Computed values

[DFT (r2SCAN)] SnSeTe, sheet: DOS within ~0.2 eV of EF = 0.179 states/eV per atom
[HSE06+D3(BJ)] trigonal Cr₂S₃Se in P3m1, +1% (0001) biaxial strain, out-of-plane dimension fixed: calculated energy gap = 0.50 eV
[DFT (PBEsol)] cubic lanthanum manganese oxide (LaMn₇O₁₂) in Im3̄, under 2 GPa pressure: volume per atom = 10.0 Å3/atom
[DFT (r2SCAN)] monoclinic Sn₄Ge₂S₃Te₃ in P2/m, under 4.5 GPa pressure: distance from sulfur to the furthest atom in its first coordination sphere = 3.107 angstrom, volume strain εV = -8.231 %
[hybrid DFT (HSE06)] tetragonal SiS₂ in I4̄2d, under 6 GPa pressure: volume per atom = 19.2 Å3/atom; vs lab value: SiS2 (I-42d) at ambient pressure: volume = 21.34 Å³/atom (diffraction)
[DFT (r2SCAN)] tetragonal indium gallium arsenide (In₃Ga₂As₅) in P4/mmm: volume per atom = 23.3 Å3/atom
[DFT (LDA)] chalcopyrite CuGaS2 in I-42d, +1.5% uniaxial strain along [100], other dimensions held: average electron effective mass = 0.14 m₀; vs lab value: unstrained CuGaS2 (I-42d): electron mass = 0.13 m_e (phase-shift-difference)
[r2SCAN+D3(BJ)] monoclinic hafnium tantalum niobium sulfide (HfTaNb₂S₈) in C2/m, biaxially strained by +1% in the (100) plane: volume per atom = 20.3 Å3/atom